{"formula": "WMoRh", "sg": "I4mm, tetragonal", "xc": "r²SCAN", "volume [Å^3/atom]": 15.0}
{"formula": "K2CeTeO6", "sg": "Fm-3m", "xc": "r²SCAN", "volume [Å^3/atom]": 14.4}
{"formula": "K2Pt3PuO12", "sg": "R-3m, rhombohedral", "xc": "r²SCAN", "volume [Å^3/atom]": 14.9}
{"formula": "TbFeGe2", "sg": "P21/m, monoclinic", "xc": "r²SCAN", "volume [Å^3/atom]": 18.3}
{"formula": "scheelite-type ScVO4", "sg": "I41/a", "xc": "r²SCAN", "volume [Å^3/atom]": 10.4, "observed": "ScVO4 (I41/amd): volume = 11.79 Å³/atom (296 K, diffraction)"}
{"formula": "indium(I) selenide", "sg": "C2/m, monoclinic", "xc": "r²SCAN+rVV10", "volume [Å^3/atom]": 26.8}
{"formula": "NaHoCr2O8", "sg": "I-4m2, tetragonal", "xc": "r²SCAN", "volume [Å^3/atom]": 13.0}
{"formula": "La5Ga5Al2", "sg": "C2/m, monoclinic", "xc": "r²SCAN", "volume [Å^3/atom]": 26.1}
{"formula": "FeCo2Ni", "sg": "P4/mmm, tetragonal", "xc": "r²SCAN", "volume [Å^3/atom]": 10.9}
{"formula": "Ca5MgZn", "sg": "P4/mmm, tetragonal", "xc": "r²SCAN", "volume [Å^3/atom]": 34.8}
{"formula": "Fr3InBi2", "sg": "Ibam, orthorhombic", "xc": "r²SCAN+rVV10", "volume [Å^3/atom]": 50.5}
{"formula": "Ba3CdTi2O8", "sg": "P-3m1, trigonal", "xc": "r²SCAN", "volume [Å^3/atom]": 16.4}
{"formula": "LiFePuO6", "sg": "P42nm, tetragonal", "xc": "r²SCAN+U", "volume [Å^3/atom]": 11.4}
{"formula": "CsCrP2O7", "sg": "P21/c, monoclinic", "xc": "r²SCAN+U", "volume [Å^3/atom]": 13.9}
{"formula": "PdCu", "sg": "R-3m, rhombohedral", "xc": "r²SCAN", "volume [Å^3/atom]": 13.4, "observed": "PdCu (Pm-3m): volume = 13.34 Å³/atom (diffraction)"}
{"formula": "VNiB3", "sg": "Cmcm", "xc": "r²SCAN", "volume [Å^3/atom]": 7.8}